| Formula | Space group | System | Theory | Remark | Result | measured |
|---|---|---|---|---|---|---|
| TiIrCuAl6 | P4mm | neutral Ti-on-Ir antisite, 36-atom cell | HSEsol | - | electronic DOS in a window of about ±0.4 eV centered on the Fermi energy 0.357 states/eV per atom | - |
| ZrMo3Hf2Ta2C4N4 | C2/m | - | PET-MAD-S 1.6 (machine-learned potential) | - | formation energy -0.86 eV atom⁻¹ | - |
| monoclinic Al8P3As2Sb3 | Cm, #8 | N_As defect (site 1 of 2), on 1 of 4 sublattice sites | PBEsol | - | calculated energy gap between occupied and unoccupied states 0.000 eV | - |
| monoclinic Cu2ZrSSeTe(001) | C2/m, #12 | 14.0 Å thick | HSE06 | - | calculated smallest valence-to-conduction band gap at the same k-point 0.953 eV | - |
| VPt3 | - | (001) surface slab, t_film ≈ 9 Å, surface ∥ parent {0001}_hex | PBEsol | - | electronic DOS in a window of about ±0.2 eV centered on the Fermi energy 0.906 states/eV per atom; spin polarisation of the electronic states near the Fermi level 24.46 %; largest local spin magnetic moment μ_spin 0.752 μ_B | - |
| cubic Mn8Co4Si3Ge | P-43m, #215 | - | r2SCAN | doubtful: the cells may be in different spin or electronic states, so their differences needn't come from the stated change | excess enthalpy over a mechanical mixture of F-43m Mn2CoGe and F-43m Mn2CoSi -12.37 meV/atom | - |
| HfTi2SnS8 | C2/m | As substituting for S (next to 1 Hf and 2 Ti), 1 in 32 | BEEF-vdW | - | electronic DOS in a window of about ±0.4 eV centered on the Fermi energy 0.256 states/eV per atom | - |
| tetragonal Ba9Ga4(001) | I4/m, #87 | 8.4 Å thick | HSE06 | - | calculated band gap 0.00 eV | - |
| Pd3PtGe2 | C2/c | (001) surface, 5.7 Å film | HSE06 | - | electronic DOS in a window of about ±0.2 eV centered on the Fermi energy 0.412 states/eV per atom | - |
| tetragonal Ti4IrCo | P4/mmm, #123 | - | PET-OMat-S (machine-learned potential) | without LO-TO splitting | maximum zone-center phonon frequency (no LO-TO splitting) 347 cm-1 | - |
| MgPtIn | F-43m | - | PBEsol | - | electronic DOS in a window of about ±0.2 eV centered on the Fermi energy 0.446 states/eV per atom; ⟨vF⟩ 8.919 10⁵ m/s; Voigt–Reuss–Hill shear modulus 23.95 GPa; Young's modulus E in the Hill approximation 66.15 GPa; elastic constant C11 127.1 GPa; elastic constant C12 75.42 GPa | - |
| MgY3Ir2RhZn2 | Amm2 | (010) surface, 18.5 Å film | SG4 | doubtful: it includes the strain energy of another functional's geometry | surface energy σ 1.62 J/m^2 | - |
| monoclinic Sr2CaWO6 | - | - | r2SCAN | - | unit cell dimension a 5.761 Å; lattice parameter b 5.875 Å; lattice parameter c 10.00 Å | a = 5.77, b = 5.854 Å (powder X-ray diffraction, on the paper's own axes) |
| monoclinic WMoS2Se2 | C2/m, #12 | two-dimensional crystal, 2-layer-thick film | HSEsol | - | electron affinity 4.27 eV | - |
| tetragonal Ti2Mn2Ir2ZnAl | P-4m2, #115 | V_Ti^0 defect (site 2 of 2), 32-atom supercell | PBEsol | - | electronic DOS in a window of about ±0.4 eV centered on the Fermi energy 0.710 states/eV per atom; spin polarisation of the electronic states near the Fermi level -41.37 %; total spin magnetic moment of the cell 14.94 μ_B; largest local spin magnetic moment μ_spin 3.068 μ_B | - |
| tetragonal Y2PdAg(110) | P4/mmm, #123 | 19.8 Å thick | r2SCAN | - | surface energy σ 1.04 J/m^2 | - |